Simulation summary

When Mg3PdGa3Sn2 in P-62m is calculated with PBEsol, the cell volume per atom is 20.0 Å³ per atom.
We ran r2SCAN on Nb2Mo5Co in Pmmm and found that its cell volume per atom is 15.7 Å³ per atom.
We ran PET-MAD-S 1.6+D3(BJ) (machine-learned potential) on In3GaP2As2 in Amm2 and found that its cell volume per atom is 25.3 Å³ per atom.
We ran PET-OMat-S (machine-learned potential) on Mo2VTe4 in P-1 and found that its cell volume per atom is 22.6 Å³ per atom.
We ran PET-OMat-S (machine-learned potential) on Sc2Se2Te in Immm (+1% (001) biaxial strain) and found that its cell volume per atom is 27.6 Å³ per atom.
We ran OFR2 on rutile-type RuO2 and found that its cell volume per atom is 10.4 Å³ per atom. Experimentally, it has a volume of 10.46 Å³/atom (diffraction).
We ran PBEsol on ScIrFeB2 in I-4m2 and found that its cell volume per atom is 11.1 Å³ per atom.
When Ta3Mo5 in P4/mmm is calculated with PET-OMAD-S (machine-learned potential), the cell volume per atom is 16.1 Å³ per atom.
When FePt2Ni4 in C2/m is calculated with r2SCAN, the cell volume per atom is 12.4 Å³ per atom.
When wolframite-type GaTaO4 (-2% (010) biaxial strain) is calculated with HSE06, the cell volume per atom is 10.4 Å³ per atom.
When Rb4HfSe4 in I-42m (+1.5% biaxial strain in the (001) plane) is calculated with HSE06, the cell volume per atom is 52.1 Å³ per atom.
We ran rVV10 on C13H10P4O5 in C2 and found that its cell volume per atom is 12.0 Å³ per atom.
When C4H4N2O3 in P-1 is calculated with r2SCAN+D3(BJ), the cell volume per atom is 8.8 Å³ per atom. Experimentally, it has a volume of 9.08 Å³/atom (150 K, diffraction).
When MgTiO3 in I4/m is calculated with PBEsol, the cell volume per atom is 13.4 Å³ per atom. Measurements on MgTiO3 (R-3) find a volume of 10.25 Å³/atom (diffraction).
We ran r2SCAN on La4BiS7 in P-4m2 (pressurized to 2 GPa) and found that its cell volume per atom is 23.6 Å³ per atom.
When chalcopyrite CuAlTe2 is calculated with r2SCAN, the cell volume per atom is 27.4 Å³ per atom.
When BaSrGe4O6 in Amm2 is calculated with HSE06, the cell volume per atom is 17.4 Å³ per atom.
When Y2Co4Si3P in P4mm (-2% axial strain in the [110] direction) is calculated with PET-OMat-S (machine-learned potential), the cell volume per atom is 14.3 Å³ per atom.
We ran HSE06 on AgCdHgBSe4 in I-4 (+3% uniaxial strain along [100]) and found that its cell volume per atom is 24.2 Å³ per atom.
We ran MACE-MPA-0 (machine-learned potential) on Zr2MnCu in Immm (+1.5% (001) biaxial strain) and found that its cell volume per atom is 17.3 Å³ per atom.
We ran HSE06 on Sn2SiSe3S in Cm (Cm-ordered, unlike-pair fraction 39%) (remark: doubtful: it relaxed to a cell whose proportions differ from the given one's by over 8%) and found that its cell volume per atom is 32.9 Å³ per atom.
We ran PBEsol on HfCr4Al3 in P4/mmm and found that its cell volume per atom is 14.3 Å³ per atom.
When MgScS2 in R-3m is calculated with mBEEF, the cell volume per atom is 17.7 Å³ per atom.
When VIr3 in Pm-3m (at 2 GPa) is calculated with HISS+SOC, the cell volume per atom is 13.4 Å³ per atom. Experiment gives VIr3 (Pm-3m) at ambient pressure a volume of 13.85 Å³/atom (diffraction).
When C10H10Br6IN2P in C2/m (at 1 GPa) is calculated with PET-MAD-S 1.6+D3(BJ) (machine-learned potential), the cell volume per atom is 14.9 Å³ per atom.
We ran r2SCAN+rVV10 on In4PbGe3Te4 in Pm (+1.5% (001) biaxial strain) and found that its cell volume per atom is 33.4 Å³ per atom.
When TiNb4C4 in I4/m (+2% axial strain in the [110] direction) is calculated with r2SCAN, the cell volume per atom is 12.4 Å³ per atom.
When layered perovskite Sr2TiO4 (+0.5% (001) biaxial strain) is calculated with rigid-ion Morse (force field), the cell volume per atom is 13.9 Å³ per atom. As measured, unstrained Sr2TiO4 (I4/mmm) has a volume of 13.58 Å³/atom (diffraction).
We ran rev-vdW-DF2 on InSb2Se4 in C2/m (C2/m-ordered, unlike-pair fraction 40%) and found that its cell volume per atom is 26.4 Å³ per atom.
We ran PET-OMat-S (machine-learned potential) on K2MgZrSe3S in P1 and found that its cell volume per atom is 26.0 Å³ per atom.
When Cu9In2Ge in P4/mmm is calculated with BEEF-vdW, the cell volume per atom is 14.3 Å³ per atom.
We ran HSE06 on CrFe2Al in P4/mmm and found that its cell volume per atom is 10.8 Å³ per atom.